Calculated properties

SiTeH2 (P4/mmm) by DFT-PBEsol → V/N 15.4 Å³ per atom
CoPdCu (P-3m1), +1.5% biaxial strain parallel to (0001), zero out-of-plane strain by DFT-PBE → density of states within about 0.2 eV of the Fermi energy 0.975 states/eV per atom, spin polarization near the Fermi level -64.77 %, maximum local spin moment 1.788 μ_B
tantala (Pmmn), uniaxial [001] strain of -1.5% by DFT-PBE → directionally averaged hole effective mass (harmonic mean) 1.971 m₀
ditungsten nitride (P-31m), biaxially strained by +2% in the (0001) plane by optB88-vdW → V/N 12.7 Å³ per atom
purple plague (AuAl2) (Fm-3m), uniaxial [001] strain of -0.8% by DFT-PBEsol → density of states within about 0.2 eV of the Fermi energy 0.300 states/eV per atom, mean Fermi speed 11.01 10⁵ m/s, E_strain 0.260 meV per atom, uniaxial normal stress (compression negative) -0.621 GPa
Ruddlesden-Popper strontium orthotitanate, biaxially strained by -1.5% in the (100) plane by PET-MAD-S 1.6+D3(BJ) (machine-learned potential) (remark: without LO-TO splitting) → highest-frequency Γ mode without LO–TO splitting 596 cm^-1 [lab value: unstrained Sr2TiO4 (I4/mmm): highest zone-centre phonon 578 cm⁻¹ (powder, Raman)]
epsilon-iron monosilicide (P2_13), uniaxial [111] strain of -1.6% by DFT-r2SCAN → E_strain 3.860 meV per atom, uniaxial normal stress (compression negative) -7.206 GPa
PrBi2O4Br (P4/mmm), on the lattice of PrBi2O4I by PBE+U → magnetic moment per atom 0.25 Bohr magnetons per atom
WN (P63mc) by DFT-PBE → V/N 11.8 Å³ per atom [lab value: WN (P-6m2): volume 10.23 Å³/atom (diffraction)]
BiNbTe4 (P21/m), at 2 GPa by revTPSS → calculated electronic band gap 0.00 eV
BaB2ZrO6 (R-3), biaxially strained by -2% in the (0001) plane by DFT-PBEsol (remark: doubtful) → directionally averaged hole effective mass (harmonic mean) 2.170 m₀
Ga2AlAs3 (I-4m2), uniaxial [110] strain of +1% by TPSS → V/N 23.4 Å³ per atom